Calculated properties

crystal & symmetry & system & theory & remark & ionization potential [eV] & expt. \\
\hline
SmSI-type HfNCl & - & two-dimensional crystal, 2-layer & r²SCAN+rVV10 & - & 6.85 & - \\
Na2HCl & - & (11-20) film, about 7 Å thick ({110} on the underlying cubic axes), with Br for the outermost Cl & LDA & - & 5.21 & - \\
Mg2PBr & R3m & (11-20) surface, 4.2 Å film & HSE06@PBE & - & 5.84 & - \\
CdI2-type SnSe$_2$ & - & two-dimensional crystal, 2-layer & optB88-vdW & - & 6.22 & - \\
WS$_2$ & P6$_3$/mmc, hexagonal & two-dimensional crystal, 2-layer & LDA & - & 5.44 & WS2 (R3m): ionisation energy 5.74 eV (film, 1 layer) \\
AlBN2 & P3m1 & (11-20) surface, 5.7 Å film & PBE & - & 5.25 & - \\
wurtzite ZnS & P6$_3$mc, hexagonal & (11$\bar{2}$0) face, 7.7 Å thick layer & revPBE & - & 6.15 & ZnS (phase not stated): ionisation energy 7.6 eV \\
lime (CaO) & - & (001) face, 11.9 Å thick layer & HSE06@PBE & - & 5.32 & - \\
AlPN$_2$ & - & two-dimensional crystal & PBE & - & 5.98 & - \\
beta-PbF$_2$ & - & (111) face, 10.4 Å thick layer & PBE & - & 6.66 & - \\
Mo$_2$S$_3$Se & C2/m, monoclinic & two-dimensional crystal, 1 layer thick & PBE+D3(BJ) & doubtful & 5.92 & - \\
Bi$_2$OSe$_2$ & P4/nmm, tetragonal & (100) face, 8.1 Å thick layer & r2SCAN & - & 5.43 & - \\